DFT results

* rutile (TiO2), (110) surface, 13.0 Å thick film: GGA-PBEsol ionization potential 7.42 eV; vs experimental value: ionisation energy = 8.2 eV ((110) face)
* PtTiGe2(100) surface (Pmn21, #31), 3.7 Å thick film: GGA-PBEsol ionization potential 4.26 eV
* LiBaTeF(100) surface (P4/nmm, #129), 4.5 Å thick film: PBE0@PBE ionization potential 5.69 eV
* Cu2TeS2Se2 (Fmm2), sheet, 1 layer: r2SCAN+D3(BJ) (remark: doubtful) ionization potential 5.42 eV
* GaInSe2, freestanding sheet: GGA-PBE (remark: doubtful) ionization potential 5.98 eV
* wurtzite SiC(10-10) surface, 8.0 Å film with H-terminated surfaces: GGA-PBE ionization potential 4.98 eV
* Hf2MgO5(001) surface (Cmcm, #63), 15.7 Å thick film: GGA-PBEsol ionization potential 5.47 eV
* Ga4PAs3 (Cm), (010) surface, 6.0 Å film: HSE06@PBE ionization potential 5.48 eV